| crystal | space group | system | measured | method | result |
|---|---|---|---|---|---|
| CoCl2 | - | nanosheet | - | PET-OMat-S (machine-learned potential) | minimum optical phonon frequency ω_min at the Γ point (imaginary modes negative) 140.8 cm^-1 |
| Mg3CdZn4O8 | Pm | - | - | RPBE+U | calculated direct band gap 1.621 eV |
| Pt3TeSSe4 | Cm | - | - | r2SCAN | D(E) averaged from about 0.2 eV below to about 0.2 eV above E_F 0.131 states/eV per atom |
| Mg2ZnO3 | I4/mmm | - | - | GW (G₀W₀@PBE) | calculated E_gap 4.35 eV |
| TiMoAl4 | F222 | - | - | PET-OMat-S (machine-learned potential) | volume 15.9 Å³ per atom |
| wurtzite GaN | P6_3mc | +1.5% biaxial strain in the (11-20) plane | - | Tersoff (force field) | total energy per atom referenced to zero strain 5.806 meV per atom; average in-plane stress (tensile positive) 5.413 GPa |
| rutile GeO2 | - | -1.2% uniaxial strain along [001] | unstrained GeO2 (P42/mnm): volume 9.26 Å³/atom (diffraction) | PET-OMAD-S (machine-learned potential) | volume 9.4 Å³ per atom |
| Sr2TiNbO6 | P4/mmm | - | - | WC | volume 12.5 Å³ per atom |